Calculated properties

Al6As5Sb (Pmm2) | PET-OMat-S+D3(BJ) (machine-learned potential) | shear modulus (Hill average) 37.33 GPa | Young's modulus (Hill average) 94.96 GPa | Poisson's ratio (Hill average) 0.272 | Vickers hardness (empirical estimate) 5.637 GPa | longitudinal speed of sound in a polycrystal 5.573 km/s | transverse speed of sound in a polycrystal 3.120 km/s
MgYAuGa (F-43m) | DFT (PBEsol) (remark: without LO-TO splitting) | top optical phonon 215 cm-1
w-boron nitride (P63mc), +2.4% uniaxial strain along [11-20], other dimensions held | AM05 | calculated smallest direct gap 7.896 eV; vs expt.: BN (hexagonal (h-BN), P63/mmc): smallest direct gap = 6.45 eV (film, doped, 300 K, photocurrent excitation spectroscopy)
SnWMoSe6 (Cm), on the lattice of SnWMoS6 | r2SCAN+rVV10 | lowest optical phonon at the zone centre (negative if imaginary) 48.02 cm⁻¹
hexagonal lanthanum oxide (P-3m1), +2% uniaxial strain along [1-100] | LDA (VWN) | calculated band gap 3.6 eV; vs expt.: unstrained La2O3 (P-3m1): band gap = 6.0 eV (approximate)
Cs4Au2BiSb (Amm2) | DFT (LDA) | volume 38 Å³/atom
InBNP (R3m) | DFT (r2SCAN) | energy of formation -0.3 eV/atom
GaAl2BAs4 (P3m1) | DFT (r2SCAN) | calculated band gap 0.3 eV